{"compound": "ordered Mg0.5Cd0.5GeO2", "space_group": "Pm", "method": "PBE", "cell parameter a [Å]": 5.751, "lattice parameter b [Å]": 3.305, "length of lattice vector c [Å]": 7.773, "mass density [g cm⁻³]": 3.969, "average nearest-neighbor distance ⟨dNN⟩ [Å]": 1.953, "lattice parameter β (conventional cell) [°]": 101.6}
{"compound": "ZrTa4W3C8", "space_group": "R3m", "system": "-0.8% biaxial strain in the (0001) plane", "method": "PBEsol", "cell parameter a [Å]": 3.111, "length of lattice vector c [Å]": 61.85, "mass density [g cm⁻³]": 14.06, "average nearest-neighbor distance ⟨dNN⟩ [Å]": 2.193, "shortest bond length from W to its first coordination sphere [Å]": 2.159, "maximum first-shell W–neighbour separation r_max [Å]": 2.210}
{"compound": "Pt6PbSb", "space_group": "P4/mmm", "system": "[110] axis strained uniaxially by -0.75%", "method": "PBE", "cell parameter a [Å]": 4.107, "length of lattice vector c [Å]": 8.197, "mass density [g cm⁻³]": 18.01, "average nearest-neighbor distance ⟨dNN⟩ [Å]": 2.867, "shortest bond length from Pt to its first coordination sphere [Å]": 2.860, "maximum first-shell Pt–neighbour separation r_max [Å]": 2.943}
{"compound": "ordered Sc0.8In0.2N", "space_group": "I4/m", "system": "biaxial ε∥ = +2%, (001) plane", "method": "r²SCAN", "cell parameter a [Å]": 7.331, "length of lattice vector c [Å]": 4.479, "mass density [g cm⁻³]": 5.031, "average nearest-neighbor distance ⟨dNN⟩ [Å]": 2.237, "shortest bond length from N to its first coordination sphere [Å]": 2.237, "maximum first-shell N–neighbour separation r_max [Å]": 2.398}
{"compound": "La2NiSnO6", "space_group": "Fm-3m", "system": "pressure: 10 GPa", "method": "PBE", "cell parameter a [Å]": 7.883, "mass density [g cm⁻³]": 7.474, "average nearest-neighbor distance ⟨dNN⟩ [Å]": 2.120, "average Ni-site bond length (6 nearest neighbors) [Å]": 1.947}
{"compound": "copper silver sulfide", "space_group": "Cmcm", "system": "[100] axis strained uniaxially by +1.2%", "method": "r²SCAN", "cell parameter a [Å]": 3.984, "lattice parameter b [Å]": 6.715, "length of lattice vector c [Å]": 8.221, "mass density [g cm⁻³]": 6.145, "average nearest-neighbor distance ⟨dNN⟩ [Å]": 2.319, "shortest bond length from Cu to its first coordination sphere [Å]": 2.260, "experiment": "AgCuS (Cmcm): a = 4.06, b = 6.66, c = 7.99 Å (diffraction, on the paper's own axes); unstrained AgCuS (stromeyerite, Cmcm): density = 6.26 g/cm³"}
{"compound": "K2LiGaH6", "space_group": "Fm-3m", "system": "pressure: 3 GPa", "method": "PBEsol", "cell parameter a [Å]": 7.508, "mass density [g cm⁻³]": 2.525, "average nearest-neighbor distance ⟨dNN⟩ [Å]": 1.968, "average Li-site bond length (6 nearest neighbors) [Å]": 1.985}
{"compound": "Hf2TiNbN4", "space_group": "R3m", "method": "PBEsol", "cell parameter a [Å]": 3.108, "length of lattice vector c [Å]": 30.49, "mass density [g cm⁻³]": 10.82, "average nearest-neighbor distance ⟨dNN⟩ [Å]": 2.184, "shortest bond length from Nb to its first coordination sphere [Å]": 2.203, "maximum first-shell Nb–neighbour separation r_max [Å]": 2.218}
{"compound": "SiCO4", "space_group": "C2221", "method": "PBE", "cell parameter a [Å]": 6.339, "lattice parameter b [Å]": 6.341, "length of lattice vector c [Å]": 6.310, "mass density [g cm⁻³]": 2.726, "average nearest-neighbor distance ⟨dNN⟩ [Å]": 1.434, "shortest bond length from C to its first coordination sphere [Å]": 1.389}
{"compound": "PtCuSn2", "space_group": "P-3m1", "system": "biaxial ε∥ = +1%, (0001) plane", "method": "LDA", "cell parameter a [Å]": 4.108, "length of lattice vector c [Å]": 5.152, "mass density [g cm⁻³]": 10.94, "average nearest-neighbor distance ⟨dNN⟩ [Å]": 2.634, "shortest bond length from Sn to its first coordination sphere [Å]": 2.691, "maximum first-shell Sn–neighbour separation r_max [Å]": 2.706}
{"compound": "SrLaFe2O6", "space_group": "P4/mmm", "system": "[001] axis strained uniaxially by +2%", "method": "PBEsol", "cell parameter a [Å]": 3.782, "length of lattice vector c [Å]": 7.773, "mass density [g cm⁻³]": 6.484, "average nearest-neighbor distance ⟨dNN⟩ [Å]": 2.059, "shortest bond length from La to its first coordination sphere [Å]": 2.659, "maximum first-shell La–neighbour separation r_max [Å]": 2.675}
{"compound": "CdMnTe2", "space_group": "Cm", "method": "PBEsol", "cell parameter a [Å]": 7.700, "lattice parameter b [Å]": 4.512, "length of lattice vector c [Å]": 7.740, "mass density [g cm⁻³]": 5.531, "average nearest-neighbor distance ⟨dNN⟩ [Å]": 2.704, "lattice parameter β (conventional cell) [°]": 109.4}